In the lab, BiNiO3 (P-1) shows an ordered moment of 1.76 μB (for Ni, 5 K, neutron powder diffraction). bismuth nickelate (P2_1/c, No. 14) was studied in r2SCAN, where its maximum local magnetic moment equals 1.62 Bohr magnetons and its energy advantage of parallel spin alignment over the best alternative arrangement equals -24 meV per magnetic atom. CdZn3Mn4S8 (P-4) was studied in r2SCAN, where its maximum local magnetic moment equals 4.14 Bohr magnetons, its spontaneous magnetization equals 0.00 T and its energy advantage of parallel spin alignment over the best alternative arrangement equals -109 meV per magnetic atom. Within r2SCAN, YMg3Zr4 (P4mm) (remark: the magnetic order is undecided) is found to have a maximum local magnetic moment of 0.29 Bohr magnetons, a spontaneous magnetization of 0.11 T, an absolute DOS spin polarization at EF of 10 % and an energy advantage of parallel spin alignment over the best alternative arrangement of -0.1 meV per magnetic atom. Al10Fe21Ta9 (P4/nmm, No. 129) was studied in r2SCAN (remark: the magnetic order is undecided), where its maximum local magnetic moment equals 2.66 Bohr magnetons, its spontaneous magnetization equals 0.19 T, its absolute DOS spin polarization at EF equals 33 % and its energy advantage of parallel spin alignment over the best alternative arrangement equals 0.0 meV per magnetic atom. SnTi6Te (Pm-3, No. 200) was studied in r2SCAN+rVV10, where its maximum local magnetic moment equals 0.57 Bohr magnetons, its spontaneous magnetization equals 0.41 T, its absolute DOS spin polarization at EF equals 5 % and its energy advantage of parallel spin alignment over the best alternative arrangement equals 4 meV per magnetic atom. Rb2Mn3S4 (Ibam) was studied in r2SCAN+rVV10, where its maximum local magnetic moment equals 4.07 Bohr magnetons, its spontaneous magnetization equals 0.00 T and its energy advantage of parallel spin alignment over the best alternative arrangement equals -319 meV per magnetic atom. MoTl3NF5 (P1, No. 1) was studied in r2SCANh (remark: the magnetic order is undecided), where its maximum local magnetic moment equals 0.45 Bohr magnetons, its spontaneous magnetization equals 0.06 T and its energy advantage of parallel spin alignment over the best alternative arrangement equals 0.0 meV per magnetic atom. As measured, FeF3 (R-3c) has a saturation magnetisation of 0.004 T (300 K, weak ferromagnetic moment). As measured, FeF3 (pyrochlore, Fd-3m) has an ordered moment of 3.32 μB (for Fe, neutron diffraction). FeF3 (P6322) was studied in r2SCAN+U, where its maximum local magnetic moment equals 4.08 Bohr magnetons, its spontaneous magnetization equals 0.00 T and its energy advantage of parallel spin alignment over the best alternative arrangement equals -119 meV per magnetic atom. Sn7Mn5 (I4mm, No. 107) was studied in r2SCAN (remark: the magnetic order is undecided), where its maximum local magnetic moment equals 3.65 Bohr magnetons, its spontaneous magnetization equals 0.50 T, its absolute DOS spin polarization at EF equals 17 % and its energy advantage of parallel spin alignment over the best alternative arrangement equals -59 meV per magnetic atom. V5MnO12 (Pm, No. 6) was studied in r2SCAN+U, where its maximum local magnetic moment equals 2.78 Bohr magnetons, its spontaneous magnetization equals 0.53 T and its energy advantage of parallel spin alignment over the best alternative arrangement equals 3.7 meV per magnetic atom. LiFe2F6 (P42nm) was studied in r2SCAN+U, where its maximum local magnetic moment equals 4.08 Bohr magnetons, its spontaneous magnetization equals 0.00 T and its energy advantage of parallel spin alignment over the best alternative arrangement equals -36 meV per magnetic atom. Cu3Ta2O8 (P-1) was studied in r2SCAN+U, where its maximum local magnetic moment equals 0.72 Bohr magnetons, its spontaneous magnetization equals 0.00 T and its energy advantage of parallel spin alignment over the best alternative arrangement equals -6 meV per magnetic atom. Within r2SCAN, W5O12F2 (Cmmm, No. 65) (remark: the magnetic order is undecided) is found to have a maximum local magnetic moment of 0.49 Bohr magnetons, a spontaneous magnetization of 0.09 T, an absolute DOS spin polarization at EF of 20 % and an energy advantage of parallel spin alignment over the best alternative arrangement of 1.1 meV per magnetic atom. FeCo3Ga4 (P4/mmm) was studied in r2SCAN, where its maximum local magnetic moment equals 2.36 Bohr magnetons, its spontaneous magnetization equals 0.00 T, its absolute DOS spin polarization at EF equals 0.00 % and its energy advantage of parallel spin alignment over the best alternative arrangement equals -14 meV per magnetic atom. Within r2SCAN+U, Co2CaSb2O8 (Cmce, No. 64) is found to have a maximum local magnetic moment of 2.59 Bohr magnetons, a spontaneous magnetization of 0.00 T and an energy advantage of parallel spin alignment over the best alternative arrangement of -9 meV per magnetic atom. NiMnB2O6 (R-3, No. 148) was studied in r2SCAN+U, where its maximum local magnetic moment equals 2.60 Bohr magnetons, its spontaneous magnetization equals 0.14 T and its energy advantage of parallel spin alignment over the best alternative arrangement equals -3 meV per magnetic atom. Within r2SCAN, layered perovskite distrontium ruthenate (I4/mmm, No. 139) (remark: the magnetic order is undecided) is found to have a maximum local magnetic moment of 1.09 Bohr magnetons, a spontaneous magnetization of 0.24 T, an absolute DOS spin polarization at EF of 99 % and an energy advantage of parallel spin alignment over the best alternative arrangement of 2 meV per magnetic atom. Within r2SCAN+U, Pb2FeMoO6 (C2/m) is found to have a maximum local magnetic moment of 4.01 Bohr magnetons, a spontaneous magnetization of 0.00 T and an energy advantage of parallel spin alignment over the best alternative arrangement of -13 meV per magnetic atom. Sn3V2Ti3 (P6_3/mcm, No. 193) was studied in r2SCAN, where its maximum local magnetic moment equals 1.74 Bohr magnetons, its spontaneous magnetization equals 0.00 T, its absolute DOS spin polarization at EF equals 0.00 % and its energy advantage of parallel spin alignment over the best alternative arrangement equals -187 meV per magnetic atom. Ti4VCN4 (I4/mmm) was studied in r2SCAN, where its maximum local magnetic moment equals 0.76 Bohr magnetons, its spontaneous magnetization equals 0.00 T, its absolute DOS spin polarization at EF equals 0.00 % and its energy advantage of parallel spin alignment over the best alternative arrangement equals -33.9 meV per magnetic atom. Within r2SCAN+U, Mg5V6O10F2 (P4/mmm) is found to have a maximum local magnetic moment of 2.17 Bohr magnetons, a spontaneous magnetization of 0.00 T and an energy advantage of parallel spin alignment over the best alternative arrangement of -301 meV per magnetic atom. Experimentally, Mn2Np (Fd-3m) has an ordered moment of 0.3 μB (Laves phase, polycrystal, for Np, 5 K, approximate, in applied field, neutron diffraction) and a saturation moment per atom of 0.133 μB (Laves phase, polycrystal, 5 K, extrapolated to saturation). Within r2SCAN, Mn2Np (Fd-3m, No. 227) (remark: the magnetic order is undecided) is found to have a maximum local magnetic moment of 4.05 Bohr magnetons, a spontaneous magnetization of 0.42 T and an absolute DOS spin polarization at EF of 67 %. V2Ni2TeSeBr4 (P3m1, No. 156) was studied in r2SCAN, where its maximum local magnetic moment equals 2.55 Bohr magnetons, its spontaneous magnetization equals 0.00 T, its absolute DOS spin polarization at EF equals 0.00 % and its energy advantage of parallel spin alignment over the best alternative arrangement equals -26 meV per magnetic atom. Within r2SCAN+U, VMgO2 (R-3m, No. 166) is found to have a maximum local magnetic moment of 2.18 Bohr magnetons, a spontaneous magnetization of 0.00 T and an energy advantage of parallel spin alignment over the best alternative arrangement of -257.1 meV per magnetic atom. LiNi6RhH10 (Cmmm) was studied in r2SCAN (remark: the magnetic order is undecided), where its maximum local magnetic moment equals 0.32 Bohr magnetons, its spontaneous magnetization equals 0.07 T and its absolute DOS spin polarization at EF equals 1 %. Within HSE06, Mo3Al4Mn2BeMgO16 (P3m1, No. 156) is found to have a maximum local magnetic moment of 4.13 Bohr magnetons, a spontaneous magnetization of 0.00 T and an energy advantage of parallel spin alignment over the best alternative arrangement of -10 meV per magnetic atom. When Mn3Pt (cubic, Pm-3m) is measured, the ordered moment is 3 μB (for Mn, 77 K). Within r2SCAN, Mn3Pt (P63/mmc) is found to have a maximum local magnetic moment of 3.95 Bohr magnetons, a spontaneous magnetization of 0.73 T, an absolute DOS spin polarization at EF of 22 % and an energy advantage of parallel spin alignment over the best alternative arrangement of -209 meV per magnetic atom. Within r2SCAN, Ni6NaO12 (P-31m, No. 162) (remark: the magnetic order is undecided) is found to have a maximum local magnetic moment of 0.18 Bohr magnetons, a spontaneous magnetization of 0.05 T, an absolute DOS spin polarization at EF of 99 % and an energy advantage of parallel spin alignment over the best alternative arrangement of 0.0 meV per magnetic atom. Within r2SCAN, NbTa4Ti3Gd4Ca3NaO28 (P1, No. 1) (remark: the magnetic order is undecided) is found to have a maximum local magnetic moment of 6.89 Bohr magnetons, a spontaneous magnetization of 0.00 T and an energy advantage of parallel spin alignment over the best alternative arrangement of -1 meV per magnetic atom. In experiments on MnSnB2O6 (R-3), the saturation moment per atom is 0.502 μB (powder, in a saturating field, 1.8 K, saturation magnetization in fields up to 14 T). MnSnB2O6 (R-3, No. 148) was studied in r2SCAN+U, where its maximum local magnetic moment equals 4.33 Bohr magnetons, its spontaneous magnetization equals 0.00 T and its energy advantage of parallel spin alignment over the best alternative arrangement equals -1 meV per magnetic atom. TiNi7Li3O11 (P1, No. 1) was studied in r2SCAN, where its maximum local magnetic moment equals 1.60 Bohr magnetons and its energy advantage of parallel spin alignment over the best alternative arrangement equals -76 meV per magnetic atom. Experiment gives CrB2 (hexagonal C32 (AlB2-type), P6/mmm) an ordered moment of 0.5 μB (single crystal, for Cr, neutron scattering). Within r2SCAN, chromium diboride (P6_3/mmc, No. 194) (remark: the magnetic order is undecided) is found to have a maximum local magnetic moment of 0.27 Bohr magnetons, a spontaneous magnetization of 0.00 T, an absolute DOS spin polarization at EF of 0.00 % and an energy advantage of parallel spin alignment over the best alternative arrangement of -2.8 meV per magnetic atom.